Compound & Symmetry & Method & Remark & Result & experiment \\
\hline
orthorhombic CCo2GeHo2 & Immm, no. 71 & DFT (r2SCAN) & 4f moments left out & maximum on-site magnetic moment 0.75 Bohr magnetons; saturation magnetization 0.00 T; magnitude of the spin polarisation P at the Fermi energy 0.00 %; energy gain of the FM state over the most stable alternative spin configuration -14 meV per magnetic atom & - \\
B2 ScMg & Pm-3m & DFT (r2SCAN) & the magnetic order is undecided & maximum on-site magnetic moment 0.19 Bohr magnetons; saturation magnetization 0.00 T; magnitude of the spin polarisation P at the Fermi energy 0.00 %; energy gain of the FM state over the most stable alternative spin configuration -1 meV per magnetic atom & - \\
W2Mn3Si & P63/mmc & DFT (r2SCAN) & - & maximum on-site magnetic moment 1.90 Bohr magnetons; saturation magnetization 0.00 T; magnitude of the spin polarisation P at the Fermi energy 0.00 %; energy gain of the FM state over the most stable alternative spin configuration -22 meV per magnetic atom & - \\
orthorhombic GaTaV & Cmcm, no. 63 & DFT (r2SCAN) & - & maximum on-site magnetic moment 0.64 Bohr magnetons; saturation magnetization 0.00 T; magnitude of the spin polarisation P at the Fermi energy 0.00 %; energy gain of the FM state over the most stable alternative spin configuration -6 meV per magnetic atom & - \\
rhombohedral La3Rh2 & R-3, no. 148 & DFT (r2SCAN) & the magnetic order is undecided & maximum on-site magnetic moment 0.02 Bohr magnetons; saturation magnetization 0.02 T; magnitude of the spin polarisation P at the Fermi energy 11 % & - \\
monoclinic AlBMn & C2/m, no. 12 & DFT (r2SCAN) & - & maximum on-site magnetic moment 0.84 Bohr magnetons; saturation magnetization 0.00 T; magnitude of the spin polarisation P at the Fermi energy 0.00 %; energy gain of the FM state over the most stable alternative spin configuration -73 meV per magnetic atom & - \\
tetragonal AlFe14W & P4/mmm, no. 123 & DFT (r2SCAN) & - & maximum on-site magnetic moment 2.84 Bohr magnetons; saturation magnetization 2.07 T; magnitude of the spin polarisation P at the Fermi energy 31 %; energy gain of the FM state over the most stable alternative spin configuration 92 meV per magnetic atom & - \\
trigonal TiV2 & P-3m1, no. 164 & DFT (r2SCAN) & - & maximum on-site magnetic moment 1.41 Bohr magnetons; saturation magnetization 0.00 T; magnitude of the spin polarisation P at the Fermi energy 0.00 %; energy gain of the FM state over the most stable alternative spin configuration -82 meV per magnetic atom & - \\
trigonal GeNiO6Te & P-31c, no. 163 & r2SCAN+U & - & maximum on-site magnetic moment 1.76 Bohr magnetons; saturation magnetization 0.00 T; energy gain of the FM state over the most stable alternative spin configuration -6 meV per magnetic atom & - \\
cubic NbO7V2 & Pa-3, no. 205 & r2SCAN+U & - & maximum on-site magnetic moment 0.34 Bohr magnetons; saturation magnetization 0.07 T; magnitude of the spin polarisation P at the Fermi energy 99 %; energy gain of the FM state over the most stable alternative spin configuration 10 meV per magnetic atom & - \\
Mn17Fe12 & I-43m & DFT (r2SCAN) & - & maximum on-site magnetic moment 3.74 Bohr magnetons; saturation magnetization 0.183 T; magnitude of the spin polarisation P at the Fermi energy 5 % & - \\
Ruddlesden-Popper Sr3Cr2O7 & I4/mmm & DFT (r2SCAN) & - & maximum on-site magnetic moment 1.59 Bohr magnetons; saturation magnetization 0.00 T; magnitude of the spin polarisation P at the Fermi energy 0.00 % & - \\
orthorhombic As3Mn5Rh & Amm2, no. 38 & DFT (r2SCAN) & - & maximum on-site magnetic moment 4.03 Bohr magnetons; saturation magnetization 0.43 T; magnitude of the spin polarisation P at the Fermi energy 26 %; energy gain of the FM state over the most stable alternative spin configuration -164 meV per magnetic atom & - \\
K6Li2MnMo6O24·12H2O & R-3m & r2SCAN+U+rVV10 & the magnetic order is undecided & maximum on-site magnetic moment 2.68 Bohr magnetons; saturation magnetization 0.04 T; energy gain of the FM state over the most stable alternative spin configuration 0.0 meV per magnetic atom & - \\
NiTeO4 & P21/c & r2SCAN+U & - & maximum on-site magnetic moment 1.71 Bohr magnetons; saturation magnetization 0.00 T; energy gain of the FM state over the most stable alternative spin configuration -16 meV per magnetic atom & - \\
orthorhombic AlCa2O5V & Ima2, no. 46 & DFT (r2SCAN) & - & maximum on-site magnetic moment 1.40 Bohr magnetons; saturation magnetization 0.00 T; energy gain of the FM state over the most stable alternative spin configuration -24 meV per magnetic atom & - \\
monoclinic Co(NO3)2·2H2O & P2_1/c, no. 14 & r2SCAN+U & - & maximum on-site magnetic moment 2.62 Bohr magnetons; saturation magnetization 0.00 T; energy gain of the FM state over the most stable alternative spin configuration -6 meV per magnetic atom & - \\
tetragonal Co3Ge4Pr2Ru & P-4m2, no. 115 & DFT (r2SCAN) & 4f moments left out & maximum on-site magnetic moment 1.13 Bohr magnetons; saturation magnetization 0.00 T; magnitude of the spin polarisation P at the Fermi energy 0.00 % & - \\
monoclinic FeMnSi2 & P2_1, no. 4 & DFT (r2SCAN) & - & maximum on-site magnetic moment 1.99 Bohr magnetons; saturation magnetization 0.81 T; magnitude of the spin polarisation P at the Fermi energy 67 %; energy gain of the FM state over the most stable alternative spin configuration 21.2 meV per magnetic atom & - \\
tetragonal GaMn2Si & I4mm, no. 107 & DFT (r2SCAN) & - & maximum on-site magnetic moment 2.74 Bohr magnetons; saturation magnetization 0.10 T; magnitude of the spin polarisation P at the Fermi energy 22 % & - \\
MnGa4 & Im-3m & DFT (r2SCAN) & - & maximum on-site magnetic moment 1.90 Bohr magnetons; saturation magnetization 0.00 T; magnitude of the spin polarisation P at the Fermi energy 0.00 %; energy gain of the FM state over the most stable alternative spin configuration -148 meV per magnetic atom & ordered moment 0.8 μB (for Mn, at 1.5 K, by neutron powder diffraction, on a polycrystal) \\
cubic Eu3HgO & Pm-3m, no. 221 & DFT (r2SCAN) & - & maximum on-site magnetic moment 6.74 Bohr magnetons; saturation magnetization 2.09 T; magnitude of the spin polarisation P at the Fermi energy 55 %; energy gain of the FM state over the most stable alternative spin configuration 26 meV per magnetic atom & - \\
orthorhombic Co2Ga3Y & Cmcm, no. 63 & DFT (r2SCAN) & - & maximum on-site magnetic moment 0.88 Bohr magnetons; saturation magnetization 0.00 T; magnitude of the spin polarisation P at the Fermi energy 0.00 %; energy gain of the FM state over the most stable alternative spin configuration -15 meV per magnetic atom & - \\
MnSb2O6 & P321 & r2SCAN+U & the magnetic order is undecided & maximum on-site magnetic moment 4.23 Bohr magnetons; saturation magnetization 0.18 T; energy gain of the FM state over the most stable alternative spin configuration -4 meV per magnetic atom & ordered moment 4.6 μB (trigonal chiral P321, for Mn, 2.6 K, neutron powder diffraction), saturation moment per atom 0.5444 μB (trigonal chiral layered, powder, in a saturating field, 2.4 K, pulsed-field magnetisation) \\
orthorhombic YCrO3 (yttrium chromite) & Pnma, no. 62 & r2SCAN+U & - & maximum on-site magnetic moment 2.38 Bohr magnetons; saturation magnetization 0.00 T; energy gain of the FM state over the most stable alternative spin configuration -25 meV per magnetic atom & ordered moment 2.96 μB (for Cr, 4.2 K) \\
Ba2CoNi4Si4 & C2/m & DFT (r2SCAN) & the magnetic order is undecided & maximum on-site magnetic moment 0.67 Bohr magnetons; saturation magnetization 0.03 T; magnitude of the spin polarisation P at the Fermi energy 13 %; energy gain of the FM state over the most stable alternative spin configuration 0.0 meV per magnetic atom & - \\
orthorhombic FeO5SbSr & Pbam, no. 55 & r2SCAN+U & - & maximum on-site magnetic moment 3.91 Bohr magnetons; saturation magnetization 0.00 T; energy gain of the FM state over the most stable alternative spin configuration -5 meV per magnetic atom & - \\
tetragonal B2Ca2CoFe & P-4m2, no. 115 & DFT (r2SCAN) & the magnetic order is undecided & maximum on-site magnetic moment 1.02 Bohr magnetons; saturation magnetization 0.00 T; magnitude of the spin polarisation P at the Fermi energy 0.00 %; energy gain of the FM state over the most stable alternative spin configuration -4 meV per magnetic atom & - \\
La2Co2Rh3B4 & Fmmm & DFT (r2SCAN) & the magnetic order is undecided & maximum on-site magnetic moment 0.24 Bohr magnetons; saturation magnetization 0.00 T; magnitude of the spin polarisation P at the Fermi energy 0.00 %; energy gain of the FM state over the most stable alternative spin configuration -2 meV per magnetic atom & - \\
rhombohedral Ag6F12Mg & R-3, no. 148 & DFT (r2SCAN) & - & maximum on-site magnetic moment 0.42 Bohr magnetons; saturation magnetization 0.17 T; magnitude of the spin polarisation P at the Fermi energy 100 %; energy gain of the FM state over the most stable alternative spin configuration 7 meV per magnetic atom & - \\
rhombohedral iron trifluoride & - & DFT (r2SCAN) & - & maximum on-site magnetic moment 3.99 Bohr magnetons; saturation magnetization 0.00 T; energy gain of the FM state over the most stable alternative spin configuration -188 meV per magnetic atom & ordered moment 4.45 μB (rhombohedral, for Fe, neutron diffraction), saturation magnetisation 0.004 T (300 K, weak ferromagnetic moment) \\
SrCo4As12 & Im-3 & DFT (r2SCAN) & - & maximum on-site magnetic moment 0.54 Bohr magnetons; saturation magnetization 0.08 T; magnitude of the spin polarisation P at the Fermi energy 100 %; energy gain of the FM state over the most stable alternative spin configuration 24 meV per magnetic atom & - \\